{"compound": "Ag3Ti2", "space_group": "C2/m, No. 12", "method": "AM05", "remark": "doubtful: it includes the strain energy of another functional's geometry", "ΔE_f [eV per atom]": 0.10}
{"compound": "AuIn2", "space_group": "Fm-3m", "system": "+1.6% uniaxial strain along [111]", "method": "r²SCAN", "remark": "doubtful", "E(ε) − E(0) [meV/atom]": 0.327}
{"compound": "SnCdPb2Se4", "space_group": "R3m, No. 160", "system": "-0.8% uniaxial strain along [0001]", "method": "r²SCAN", "remark": "without LO-TO splitting", "highest-frequency Γ mode without LO–TO splitting [cm⁻¹]": 159}
{"compound": "Mo3Nb2Ta", "space_group": "P4/mmm, No. 123", "method": "HSE06", "remark": "without LO-TO splitting", "highest-frequency Γ mode without LO–TO splitting [cm⁻¹]": 261}
{"compound": "BaSrCdAs2", "space_group": "Cmc21", "system": "-1% biaxial strain in the (001) plane", "method": "r²SCAN", "mean atomic volume [Å³ per atom]": 30.3}
{"compound": "CoTiGe", "space_group": "P6_3/mmc, No. 194", "system": "on the lattice of MnCoGe", "method": "r²SCAN", "near-Fermi-level density of states (DOS, window half-width ≈ 0.2 eV) [states/eV per atom]": 0.594, "spin polarization ratio near the Fermi energy [%]": 15.48, "largest single-site spin moment (m_max) [μ_B]": 0.711}
{"compound": "Hf2TiC3", "space_group": "I4/mmm", "system": "on the lattice of Hf2ZrC3", "method": "r2SCAN+SOC", "near-Fermi-level density of states (DOS, window half-width ≈ 0.2 eV) [states/eV per atom]": 0.128}
{"compound": "Cu2MgSiS4", "space_group": "I-42m, No. 121", "system": "+1.5% biaxial strain in the (001) plane", "method": "r2SCAN+D3(BJ)", "remark": "without LO-TO splitting", "highest-frequency Γ mode without LO–TO splitting [cm⁻¹]": 503}
{"compound": "Ga5PBi3Sb", "space_group": "Imm2, No. 44", "method": "PBEsol", "near-Fermi-level density of states (DOS, window half-width ≈ 0.2 eV) [states/eV per atom]": 0.102, "Voigt–Reuss–Hill shear modulus [GPa]": 23.67, "Hill Young's modulus E_H [GPa]": 61.18, "Poisson's ratio (Hill)": 0.292, "v_L (polycrystal) [km/s]": 3.501, "transverse elastic wave velocity in the polycrystal [km/s]": 1.897}
{"compound": "Zr3HfH8", "space_group": "I4/mmm, No. 139", "method": "PET-OMAD-S (machine-learned potential)", "mean atomic volume [Å³ per atom]": 8.8}
{"compound": "Cd2SeTe", "space_group": "R3m, No. 160", "system": "-2% uniaxial strain along [0001]", "method": "PBEsol", "E(ε) − E(0) [meV/atom]": 2.116, "stress along the uniaxial loading direction (positive for tension) [GPa]": -1.062}
{"compound": "CoNb2", "space_group": "I4/mmm, No. 139", "method": "r2SCAN+SOC", "magnetic moment [Bohr magnetons per atom]": 0.42}
{"compound": "Sc2GeSe4", "space_group": "R-3m, No. 166", "method": "rVV10", "remark": "without LO-TO splitting", "highest-frequency Γ mode without LO–TO splitting [cm⁻¹]": 264}
{"compound": "NbRuSi", "space_group": "I4mm", "method": "PET-OMat-S (machine-learned potential)", "lowest zone-centre optic mode frequency (negative when imaginary) [cm⁻¹]": 151.2}
{"compound": "YAg2RbCl6", "space_group": "R-3, No. 148", "method": "r²SCAN", "calculated VBM–CBM gap [eV]": 3.75}
{"compound": "δ-GaSe", "system": "-1% uniaxial strain along [11-20]", "method": "TASK", "calculated E_g^dir [eV]": 2.395, "expt.": "GaSe (P63mc): band gap 2.3 eV (film, 3 layers, 77 K, scanning tunnelling spectroscopy)"}
{"compound": "ZnCd6S7", "space_group": "R3m, No. 160", "method": "PET-OMat-S (machine-learned potential)", "lowest zone-centre optic mode frequency (negative when imaginary) [cm⁻¹]": 23.48, "κ_l,avg (300 K) [W/m·K]": 7.838, "κ_lat ⊥ c at 300 K [W/m·K]": 7.699, "c-axis κ_lat at 300 K [W/m·K]": 8.116, "κ_l,avg (300 K, no isotope scattering) [W/m·K]": 8.080}
{"compound": "Fe2ZrSi2", "space_group": "I4/mmm, No. 139", "system": "on the lattice of GdFe2Si2", "method": "PBEsol+SOC", "near-Fermi-level density of states (DOS, window half-width ≈ 0.2 eV) [states/eV per atom]": 0.767}
{"compound": "MgSb2O6", "space_group": "C2/m", "method": "SevenNet-l3i5 (machine-learned potential)", "Voigt–Reuss–Hill shear modulus [GPa]": 40.37, "Hill Young's modulus E_H [GPa]": 106.1, "Poisson's ratio (Hill)": 0.314, "v_L (polycrystal) [km/s]": 5.346, "transverse elastic wave velocity in the polycrystal [km/s]": 2.784, "elastic Debye temperature θ_D [K]": 395.6}
{"compound": "RuIr2", "space_group": "P-3m1", "method": "r²SCAN", "mean atomic volume [Å³ per atom]": 14.1}
{"compound": "Sn4Sr2Te5S", "space_group": "C2/m, No. 12", "method": "PBEsol", "mean atomic volume [Å³ per atom]": 31.6}
{"compound": "CuPdCaP2", "space_group": "I-4m2, No. 119", "method": "SG4", "near-Fermi-level density of states (DOS, window half-width ≈ 0.2 eV) [states/eV per atom]": 0.211}
{"compound": "GaSrN", "space_group": "P4/nmm, No. 129", "method": "optB88-vdW", "bulk modulus B [GPa]": 61}
{"compound": "Ba2ZnO2Br2", "space_group": "C2/m", "method": "HISS+SOC", "mean atomic volume [Å³ per atom]": 24.9}